First-principles data

Crystal & Space group & System & Method & Remark & Result & measured \\
\hline
PdPtAuCu$_{2}$ & Cm, No. 8 & 10 GPa & r2SCAN+SOC & - & density of states within about 0.2 eV of the Fermi level 0.414 states/eV per atom & - \\
ZrPd$_{2}$Ag & I4/mmm, No. 139 & - & HISS & - & volume 16.6 Å³ per atom & - \\
FeRh$_{2}$In & P4/mmm, No. 123 & -3% uniaxial strain parallel to [100] & DFT-HSE06 & - & volume 14.8 Å³ per atom & - \\
Li6Cl2I3Br & P1 & - & PET-OMAD-S (machine-learned potential) & - & formation energy -1.54 eV per atom & - \\
Lu$_{2}$O$_{2}$Te & P-3m1, No. 164 & - & DFT-PBEsol & doubtful: the gap is so narrow that the bands may be inverted & hole mass (harmonic mean over directions) 0.330 m_e & - \\
sphalerite-type cadmium selenide & - & - & PET-OMat-S (machine-learned potential) & - & mean lattice thermal conductivity at 300 K 10.35 W/(m K); mean lattice thermal conductivity at 300 K with a single isotope of each element 10.66 W/(m K) & CdSe (P63mc): thermal conductivity 0.063 W/(cm K), or 6.3 W/(m K) (300 K) \\
Ti$_{3}$Al$_{5}$ & Cmmm, No. 65 & - & DFT-r2SCAN & - & density 3.647 g/cm³; mean distance to the nearest neighbour 2.763 Å; lattice constant a 7.923 Å; lattice constant b 8.221 Å; lattice constant c 3.894 Å; mean distance from the Ti site to its 12 nearest neighbours 2.821 Å & - \\
InGa2Al3As4Sb2 & Cm & - & DFT-HSE06 & - & calculated band gap 0.83 eV & - \\
silicon & Ia-3, No. 206 & -1.2% uniaxial strain parallel to [111] & DFT-PBEsol & without LO-TO splitting & highest zone-center phonon frequency 461 cm⁻¹ & unstrained Si (diamond cubic, Fd-3m): highest zone-centre phonon 520 cm⁻¹ (single crystal, micro-Raman) \\
NbMo3Se7Te & P3m1 & at 4.5 GPa & rVV10 & without LO-TO splitting & highest zone-center phonon frequency 327 cm⁻¹ & - \\
Zr$_{6}$Mn$_{2}$FeRh$_{3}$ & Cmmm, No. 65 & - & vdW-DF-cx & doubtful: it includes the strain energy of another functional's geometry & formation energy -0.51 eV per atom & - \\
ScInGaAl & Pmmm, No. 47 & - & DFT-r2SCAN & - & density 5.659 g/cm³; mean distance to the nearest neighbour 2.964 Å; lattice constant a 4.172 Å; lattice constant b 4.212 Å; lattice constant c 4.283 Å; mean distance from the In site to its 12 nearest neighbours 2.986 Å & - \\
MnTiNbAu & Cmm2 & - & DFT-r2SCAN & - & lattice constant a 4.618 Å; lattice constant b 4.619 Å; lattice constant c 6.194 Å; density 9.869 g/cm³; mean distance to the nearest neighbour 2.745 Å; mean distance from Mn to its 14 nearest neighbours 2.956 Å & - \\
Sb$_{4}$S$_{3}$SeTe$_{2}$ & R3m, No. 160 & - & PET-MAD-S 1.6+D3(BJ) (machine-learned potential) & - & lowest optical phonon at the zone centre (negative if imaginary) 20.25 cm⁻¹ & - \\
NbOsAs & F-43m, No. 216 & - & DFT-r2SCAN & - & density 11.09 g/cm³; mean distance to the nearest neighbour 2.592 Å; lattice constant a 5.986 Å; mean distance from the As site to its 4 nearest neighbours 2.592 Å & - \\
RhCuTe$_{4}$ & P2/m, No. 10 & - & HSEsol & - & lowest optical phonon at the zone centre (negative if imaginary) 64.27 cm⁻¹ & - \\
CaLuSe$_{2}$ & R-3m, No. 166 & - & DFT-HSE06 & doubtful: it includes the strain energy of another functional's geometry & formation energy -1.96 eV per atom & - \\
K$_{2}$CaCl$_{4}$ & C2/m, No. 12 & - & DFT (LDA) & - & calculated band gap 4.76 eV & - \\
MgTlF$_{3}$ & Pm-3m, No. 221 & - & DFT-r2SCAN & - & lowest optical phonon at the zone centre (negative if imaginary) 99.31 cm⁻¹; mean electronic relative permittivity 3.060; long-wavelength refractive index (mean over directions) 1.749; birefringence (extraordinary less ordinary index) 0.000 & - \\
SrHg$_{2}$O$_{3}$ & Immm, No. 71 & - & DFT-PBEsol & - & formation energy -1.08 eV per atom & - \\
alpha-tin & - & +0.8% uniaxial strain parallel to [001] & DFT-PBEsol & - & density of states within about 0.2 eV of the Fermi level 0.070 states/eV per atom; energy relative to the unstrained cell 0.187 meV/atom; uniaxial stress, positive in tension 0.309 GPa & - \\
BaHfAs$_{2}$O$_{8}$ & C2/m, No. 12 & - & GW (G0W0 from HSE06) & - & calculated smallest direct gap 7.363 eV & - \\
Ba$_{3}$SrTa$_{2}$O$_{9}$ & P-3m1, No. 164 & +1.2% equibiaxial strain in (10-10) & TM & - & volume 15.8 Å³ per atom & unstrained Ba3SrTa2O9 (P63/mmc): volume 16.34 Å³/atom (diffraction) \\
MgCuF$_{4}$ & P2$_{1}$/c, No. 14 & cell parameters taken from MgAgF$_{4}$ & DFT-r2SCAN & - & largest spin moment on one atom 0.788 μB & - \\